compound, space group, system, functional, remark, result, lab value
2H-MoSe2, P63/mmc, -, DD-r²SCANH with spin-orbit coupling, -, "DD-r²SCANH direct–fundamental gap difference Eg,dir − Eg 0.40 eV", -
Zr2Ru3SbAs, "R3m, no. 160", -, revTPSS, -, V/N 17.4 Å3/atom, -
beta-GeTe, -, -, HSE06, -, calculated energy gap 0.42 eV, "GeTe (amorphous): optical gap = 0.7 eV (298 K, Tauc extrapolation, optical absorption)"
Cu2MgTiO4, "P2/m, no. 10", -, r²SCAN+U, -, V/N 11.3 Å3/atom, -
SnGeTe2, "R3m, no. 160", "temperature: 300, bands: hse06, carriers: holes, doping: 19", "AMSET without the carriers' screening of phonons (r²SCAN's bands fitted to HSE06's, with spin-orbit coupling)", -, polar optical phonon (POP) fraction of intrinsic hole scattering at 300 K 79 %; polar optical phonon scattering rate of holes in the pure crystal at 300 K 16.9 per ps; AMSET electrical conductivity at 300 K for a hole concentration of 10¹⁹ cm⁻³ 676 S/cm; Seebeck coefficient calculated with AMSET at 300 K and a hole concentration of 10¹⁹ cm⁻³ 161 μV K⁻¹, -
cubic PdSe2, -, -, "r²SCAN, with independent particles", -, Im(ñ) of the film at 365 nm 1.91; real part of the film's complex refractive index at 365 nm 2.20, -
wurtzite BeO, P63mc, -, TASK, -, calculated TASK lowest direct band gap minus fundamental band gap 0.00 eV, -
YSc3, "Cmcm, no. 63", start: r²SCAN, G0W0@r²SCAN, -, hot-electron lifetime at 2 eV (G0W0) 3.0 fs; G0W0 electron inelastic mean free path at 2 eV 0.4 nm; G0W0 hole lifetime at 2 eV 1.3 fs; G0W0 hole inelastic mean free path at 2 eV 0.7 nm; G0W0 electron inelastic mean free path at 5 eV 0.2 nm, -
Cu4Zn3Ga, "R-3m, no. 166", start: r²SCAN, G0W0@r²SCAN, -, hot-electron lifetime at 2 eV (G0W0) 24.4 fs; G0W0 electron inelastic mean free path at 2 eV 24.0 nm; G0W0 hole lifetime at 2 eV 21.0 fs; G0W0 hole inelastic mean free path at 2 eV 16.2 nm; G0W0 electron inelastic mean free path at 5 eV 5.1 nm, -
KSnSb, "P3m1, no. 156", -, HSE06, -, calculated energy gap 0.76 eV, "KSnSb (P63mc): optical gap = 0.54 eV (from a Tauc plot for an indirect gap, at an unstated temperature, by diffuse reflectance)"
V2Mn5Co2Ga3, "I4mm, no. 107", (0 0 1) surface plane, r2SCAN, -, surface energy γ 1.65 J m-2, -
YBiO3, R-3, -, HSE06, -, enthalpy of formation -2.34 eV atom⁻¹, -
LiCa2Y2AsS4, "C2/m, no. 12", -, TASK, -, calculated TASK lowest direct band gap minus fundamental band gap 0.23 eV, -
Nb5O8F7, "C2/m, no. 12", -, r²SCAN+rVV10, -, "majority-minus-minority spin polarisation of the current 7 %; root-mean-square Fermi speed ⟨v_F²⟩^(1/2) 4.04 10⁵ m/s; ωp,min over all directions 2.22 eV; ρλ figure of merit 26.1 10⁻¹⁶ Ω m²; ρ0λ along the optimal transport axis 19.9 10⁻¹⁶ Ω m²; worst-axis ρλ product 39.2 10⁻¹⁶ Ω m²", -
BiNbO4, "C2/c, no. 15", -, r2SCAN, with spin-orbit coupling, energy above the convex hull of competing phases 32 meV/atom, -
La4O2NTe2F, "C222, no. 21", "gap: HSE06, wavelength: 193, period: 100, width: 30, height: 150", "r²SCAN with the gap of HSE06, with independent particles", -, real part of the film's complex refractive index at 193 nm 2.04; Im(ñ) of the film at 193 nm 1.69, -